Cs2RbAsF6 (Fm-3m, cubic) (+1.6% [110] uniaxial strain) was studied in r2SCAN, where its volume equals 21.1 Å³/atom.
Within r2SCAN, NaAlGeO4 (I-4, tetragonal) (cell parameters taken from NaGaGeO4) (remark: without LO-TO splitting) is found to have a top optical phonon of 887 cm-1.
Within HISS, CuFe2IO6 (R3, rhombohedral) (remark: doubtful) is found to have a mean electron mass of 7.98 m_e.
NbPt (P4/nmm) was studied in PET-OMAD-S (machine-learned potential), where its bulk modulus equals 214 GPa.
VPd2Cd (Cmmm, orthorhombic) was studied in HSE06, where its volume equals 15.3 Å³/atom.
Within PBEsol, SrTiV2O8 (P-3m1, trigonal) is found to have an elastic constant C33 of 111.4 GPa, an elastic constant C44 of 25.94 GPa, a Poisson's ratio (Hill average) of 0.327, a longitudinal speed of sound in a polycrystal of 5.923 km/s, a transverse speed of sound in a polycrystal of 3.006 km/s and an elastic Debye temperature of 412.1 K.
Within HLE16, MoW2N6 (C222, orthorhombic) (1.5 GPa) (remark: doubtful) is found to have a mean electronic relative permittivity of 14.45 and a long-wavelength refractive index (mean over directions) of 3.801.
Y6P3TeS2 (C2/m, monoclinic) (under +2.25% shear between [100] and [010]) was studied in r2SCAN, where its density of states within about 0.4 eV of the Fermi level equals 0.328 states/eV per atom, its energy relative to the unstrained cell equals 2.185 meV/atom and its shear stress equals 1.326 GPa.
LiNbO3-type ZnSnO3 (R3c) (+1.5% uniaxial strain along [0001]) was studied in r2SCAN, where its static permittivity equals 16.0.
half-Heusler TiCoAs (F-43m) was studied in r2SCAN, where its volume equals 14.4 Å³/atom.
Within PBEsol, Cu3Sc3SiSe8 (P-4, tetragonal) is found to have a lowest optical phonon at the zone centre (negative if imaginary) of 26.95 cm⁻¹.
YRhSe (F-43m) was studied in SevenNet-0 (machine-learned potential), where its longitudinal speed of sound in a polycrystal equals 4.123 km/s, its transverse speed of sound in a polycrystal equals 1.370 km/s and its elastic Debye temperature equals 166.8 K.
HgGaSSe (R3m) was studied in HSE06+D3(BJ), where its energy of formation equals -0.20 eV/atom.
Ta2NbIn (P4/mmm, tetragonal) (cell parameters taken from Zr2NbIn) was studied in r2SCAN, where its resistivity from phonons at 300 K (in the basal plane) equals 40.00 μΩ cm, its resistivity from phonons at 300 K (along c) equals 107.9 μΩ cm, its electron-phonon coupling constant λ equals 0.532 and its electrons' mean free path at 300 K equals 3.876 nm.
Within LDA, LaScGa2 (P4/mmm, tetragonal) (-1% [001] uniaxial strain) is found to have a volume of 20.9 Å³/atom.
body-centered tetragonal ZnO was studied in rigid-ion Morse (force field), where its volume equals 12.1 Å³/atom. In the lab, ZnO (P63mc) shows a volume of 11.80 Å³/atom (diffraction).
Within r2SCAN+SOC, InPS3 (Immm, orthorhombic) is found to have a calculated band gap of 1.70 eV.
Rb2HfFBr5 (I4mm, tetragonal) was studied in DD-RSH-CAM, where its calculated smallest direct gap equals 6.174 eV.
Within HSE06, V3Mn2Pd (P4/mmm, tetragonal) is found to have a calculated band gap of 0.00 eV.
PbCd2Se3 (Imm2) was studied in MACE-MPA-0 (machine-learned potential), where its lowest optical phonon at the zone centre (negative if imaginary) equals 21.32 cm⁻¹.
Within PBEsol, Hf2TiSnC4 (P3m1, trigonal) (remark: doubtful) is found to have a mean electronic relative permittivity of 13.38 and a long-wavelength refractive index (mean over directions) of 3.658.
Within r2SCAN, BeCd2Te3 (Cc) is found to have a volume of 30.4 Å³/atom.
Within LDA, ZrPt (Pmma, orthorhombic) (cell parameters taken from TiPt) is found to have a density of states within about 0.2 eV of the Fermi level of 0.707 states/eV per atom and a mean Fermi velocity of 4.904 10⁵ m/s.
Within r2SCAN, LaScInN3 (P2/m, monoclinic) is found to have an energy of formation of -1.03 eV/atom.
Pt3Pd5 (R-3m, rhombohedral) was studied in EAM (force field), where its elastic constant C44 equals 55.01 GPa, its Poisson's ratio (Hill average) equals 0.386, its longitudinal speed of sound in a polycrystal equals 4.647 km/s, its transverse speed of sound in a polycrystal equals 2.005 km/s and its elastic Debye temperature equals 275.5 K.
Within evGW0@r2SCAN, ordered Al0.5Ga0.5P0.375As0.5Sb0.125 (Pm, monoclinic) is found to have a calculated band gap of 1.47 eV.
Within HSE06, Na2BiInSe4 (P2/m, monoclinic) is found to have an energy of formation of -0.84 eV/atom.
Cd4HgTe5 (I-4m2) was studied in PBEsol, where its elastic constant C13 equals 35.66 GPa, its elastic constant C33 equals 51.90 GPa, its elastic constant C44 equals 19.78 GPa, its Poisson's ratio (Hill average) equals 0.347, its longitudinal speed of sound in a polycrystal equals 3.106 km/s and its transverse speed of sound in a polycrystal equals 1.504 km/s.
TaB3 (C2/m, monoclinic) was studied in HSE06, where its volume equals 9.8 Å³/atom.
Within DD-r2SCANH, MgO (P4_2/mnm, tetragonal) (-1% [110] uniaxial strain) is found to have a calculated band gap of 7.00 eV. In experiments on unstrained MgO (rock-salt, Fm-3m), the band gap is 7.8 eV (approximate).
Within r2SCAN, Ir2Si (P-62m, hexagonal) (cell parameters taken from Pt2Si) is found to have a lowest optical phonon at the zone centre (negative if imaginary) of -78.08 cm⁻¹.
Within WC, Sr2PtO4 (Cmmm, orthorhombic) (cell parameters taken from Ca2PtO4) is found to have a calculated smallest direct gap of 1.093 eV.